Calculated properties

PBEsol run on ZnSnPbCl6 (P312), at the lattice parameters of CdSnPbCl6 (remark: without LO-TO splitting) finished: maximum zone-center phonon frequency (no LO-TO splitting) = 229 cm^-1
WC run on cubic Ag2O (remark: without LO-TO splitting) finished: maximum zone-center phonon frequency (no LO-TO splitting) = 565 cm^-1; vs measured: highest zone-centre phonon 540 cm⁻¹ (powder, 300 K, far-infrared absorption)
PBEsol run on ordered NaBr0.75Cl0.25 (Pm-3m), at p = 0.5 GPa (remark: without LO-TO splitting) finished: maximum zone-center phonon frequency (no LO-TO splitting) = 174 cm^-1
PET-MAD-S 1.6 (machine-learned potential) run on PtPd3Ge2Si2 (Pm) (remark: without LO-TO splitting) finished: maximum zone-center phonon frequency (no LO-TO splitting) = 338 cm^-1